DFT results

PBE+U run on triclinic La2CrTcO8 (P-1, no. 2) finished: formation energy = -2.6 eV per atom
DFT-r2SCAN run on CsPrCdTe3 (Cmcm) finished: formation energy = -1.3 eV per atom
DFT-r2SCAN run on Pd2IBrCl2 (Pc) finished: density = 5.00 g/cm³, energy above competing phases = 25 meV/atom, cohesive energy = 2.72 eV/atom
DFT-HSE06 run on orthorhombic Cu2GeSe2S (Imm2, no. 44) finished: calculated band gap = 0.0 eV
DFT-PBE run on orthorhombic K2Mn3S4 (Ibam, no. 72) finished: calculated band gap = 1.2 eV
r2SCAN+U run on rhombohedral CoTcO3 (R3c, no. 161) finished: largest atomic moment = 2.54 μB, magnetisation = 0.00 T, lead of parallel spins over the best other order = -143 meV per magnetic atom
DFT-r2SCAN run on P4O8 (C2/c) finished: volume = 14 Å³ per atom
r2SCAN+rVV10 run on tetragonal LaI2 (I4/mmm, no. 139) finished: shear modulus = 17.8 GPa, Young's modulus = 43.4 GPa
r2SCAN+D4 run on C5H10PN (P1) finished: formation energy = -0.1 eV per atom
DFT-r2SCAN run on Hf5BeGe3 (P63/mcm) finished: volume = 18 Å³ per atom
r2SCAN+rVV10 run on tetragonal Rb2SrSnTe4 (I-42m, no. 121) finished: volume = 38 Å³ per atom
DFT-HSE06 run on KSb(AsO4)2 (C2/m) finished: calculated band gap = 4.1 eV
DFT-HSE06 run on trigonal Lu2O2S (P-3m1, no. 164) finished: volume = 15 Å³ per atom
DFT-HSE06 run on LaHfO2N (Ima2) finished: calculated least direct gap = 3.58 eV; vs expt.: LaHfO2N (Pnma): band gap = 3.35 eV
r2SCAN+rVV10 run on Rb2UHfSe6 (Fm-3m) finished: density = 5.85 g/cm³, energy above competing phases = 74 meV/atom, cohesive energy = 4.43 eV/atom, states at Fermi level = 0.36 per eV per atom
r2SCAN+D4 run on monoclinic TeS7Cl2 (Cm, no. 8) finished: volume = 30 Å³ per atom; vs expt.: TeS7Cl2 (Pnma): volume = 26.49 Å³/atom (diffraction)
an optimally tuned hybrid (PBE-based) run on orthorhombic InSn2I4Cl (Fmm2, no. 42) finished: tuned share of exact exchange at short range = 35.6 %, spread of the Wannier function that it's tuned on = 3.03 Å²
r2SCAN+rVV10 run on monoclinic LaBeCl5 (C2/c, no. 15) finished: density = 3.06 g/cm³, cohesive energy = 4.40 eV/atom
LDA against the same mixture run on lanarkite-type Pb2MoO5, compare: mixture finished: energy in LDA above the mixture of its competing phases = 16 meV per atom
DFT-HSE06 run on orthorhombic CrNbO4 (Imma, no. 74) finished: magnetic moment = 0.0 μB per atom
DFT-r2SCAN run on MoBeB (P-6m2) finished: density = 6.91 g/cm³, energy above competing phases = -16 meV/atom, cohesive energy = 5.61 eV/atom, states at Fermi level = 0.29 per eV per atom
DFT-r2SCAN run on monoclinic SrAlSbTe4 (P2_1, no. 4) finished: magnetic moment = 0.0 μB per atom
DFT-HSE06 run on tetragonal K2Ca2OTe2 (I4/mmm, no. 139) finished: calculated least direct gap = 3.88 eV
DFT-HSE06 run on monoclinic Ac2SbI3 (Pc, no. 7) finished: calculated band gap = 1.5 eV